Computed values

Formula  Symmetry  Theory  SOC-corrected r2SCAN band gap [eV]  experiment
NaSbF₄  P2₁/c, #14  r2SCAN + SOC  4.73  -
KICl₂  P2₁/c, #14  r2SCAN + SOC  2.50  -
CsInHfF₆  P312, #149  r2SCAN + SOC  4.14  -
BiBS₃O₁₂  C2/c, #15  r2SCAN + SOC  3.90  -
Ca6As3P  P21/c  r2SCAN + SOC  1.55  -
AgCd₂IO₆  R3, #146  r2SCAN + SOC  0.30  -
CdB₃O₃(OH)₅·H₂O  P1̄, #2  r2SCAN + SOC  5.14  -
GeS  P4/m, #83  r2SCAN + SOC  1.19  GeS (Pnma): band gap = 1.59 eV (single crystal, room-temperature absorption)
CsNaCeBr₆  P3̄1c, #163  r2SCAN + SOC  1.40  -
C8H20N2O4  P-1  r2SCAN + SOC  4.19  -
Rb₂Ga₂P₂S₉  Pmn2₁, #31  r2SCAN + SOC  2.93  -
CsLaTeBr₂  Cmcm, #63  r2SCAN + SOC  1.33  -
Na₂HPO₄  P2₁/c, #14  r2SCAN + SOC  5.64  -
C₁₆H₁₆N₂O₄  P1̄, #2  r2SCAN + SOC  3.09  -
K₂Tl(HF₂)F₄  P1̄, #2  r2SCAN + SOC  3.62  -
Mg₂NF  R3̄m, #166  r2SCAN + SOC  1.31  -